DFT results

[r2SCAN+U+rVV10] rhombohedral CrCl3 (remark: the magnetic order is undecided): largest atom-resolved magnetic moment = 2.74 μ_B, magnetization = 0.39 T, energy by which FM order is favored over the best competing order = 0.0 meV per magnetic atom; vs measured: ordered moment = 2.86 μB (single crystal, for Cr, 5.5 K, single-crystal neutron diffraction), saturation magnetisation = 0.39 T (BiI3 type)
[r2SCAN+rVV10] Pt4AlSn3Te4 [P1]: G = 46 GPa, modulus of elasticity in tension = 121 GPa
[r2SCAN] CsCl-type RuAl, elements: metals: ΔE for the lowest-energy site swap of two unlike atoms = 2.05 eV
[r2SCAN] PbCd5O4(BO3)2 [Pnma]: magnetic moment per atom = 0.0 μ_B/atom
[r2SCAN+rVV10] KNa2Ba4AgTe4F4 [P-42m]: formation energy per atom = -2.4 eV atom⁻¹
[r2SCAN] Ba3Ca4H12BrCl (11-20) [P-6]: γ_surf = 0.4 J m⁻²
[r2SCAN] Sr3SnSeS3 (130) [Cm]: γ_surf = 0.5 J m⁻²
[r2SCAN+rVV10] CsScSe2 (0001) [P6_3/mmc]: VBM depth below vacuum = 1.3 eV
[r2SCAN+rVV10] Cs2AgYBr4Cl2 (114) [I4/mmm]: γ_surf = 0.3 J m⁻²
[r2SCAN+rVV10] PtTiS4 (10-16) [P-3m1]: γ_surf = 0.6 J m⁻²
[HSE06] CaMgAl2Sn2N6 [Cm]: magnetic moment per atom = 0.0 μ_B/atom
[HSE06] Mg2InPSe2 [P63mc]: calculated E_g (direct) = 2.47 eV
[r2SCAN] inverse perovskite LiBaF3: atomic volume = 13 A^3/atom
[r2SCAN] B4As3P [Pmn2_1]: formation energy per atom = -0.2 eV atom⁻¹
[r2SCAN] CaNb2Ir2 (105) [I4/mmm]: WF = 3.5 eV
[r2SCAN] Ac4Be3O9 [R32]: formation energy per atom = -3.3 eV atom⁻¹
[r2SCAN+rVV10] ScSnS2Br [Pnma]: crystallographic density D_x = 4.17 g/cm^3, formation energy with respect to competing phases = 42 meV/atom, E_coh = 4.49 eV atom⁻¹
[r2SCAN] α-Rh2As: ρ(300 K) for 8 nm × 8 nm wire from r2SCAN = 17.9 μΩ-cm
[r2SCAN] LiBeSnPN4 [I-4]: G = 100 GPa, modulus of elasticity in tension = 249 GPa
[DD-r2SCANH with spin-orbit coupling] LiSr2AlAs2Se [P2/m]: calculated band-gap energy = 1.8 eV
[DD-RSH-CAM with spin-orbit coupling] HgCdSi2As4 [I-4]: calculated band-gap energy = 0.9 eV
[the study of a defect (r2SCAN+rVV10, against HSE06's band edges)] CuMg3AlTe5 [P1], Ni on Cu's site: mid-gap defect formation energy in the most favourable chemical-potential limit = 0.86 eV
[HSE06] CaSb2O6 [P6_3/mcm]: calculated E_g (direct) = 5.05 eV
[r2SCAN] ScPtAl [P-62m]: G = 26 GPa, modulus of elasticity in tension = 74 GPa
[r2SCAN+rVV10] Y2Ge2SCl [P4/nmm]: atomic volume = 21 A^3/atom
[r2SCAN] BaPd3Cu2 [P6/mmm]: crystallographic density D_x = 8.91 g/cm^3, formation energy with respect to competing phases = -2 meV/atom, E_coh = 4.07 eV atom⁻¹, electronic DOS g(E_F) = 0.31 per eV per atom
[r2SCAN] MnCo5GeSi (001) [Pmmn], slab: large: O adsorption energy (r2SCAN) = -0.21 eV
[r2SCAN] Sn2(AsO4)(PO4)(OH)2·2H2O (001) [P-1]: γ_surf = 0.4 J m⁻²
[r2SCAN] Tl2AlF5 [P4/mmm]: bulk modulus B_0 = 34 GPa
[r2SCAN] ThRu [Pm-3m]: magnetic moment per atom = 0.0 μ_B/atom
[r2SCAN+rVV10] ZnGaAlTeSe3 [P1]: magnetic moment per atom = 0.0 μ_B/atom
[r2SCAN] Ni5Sb4O15 [P-3]: crystallographic density D_x = 6.68 g/cm^3, formation energy with respect to competing phases = 55 meV/atom, E_coh = 4.55 eV atom⁻¹, electronic DOS g(E_F) = 0.05 per eV per atom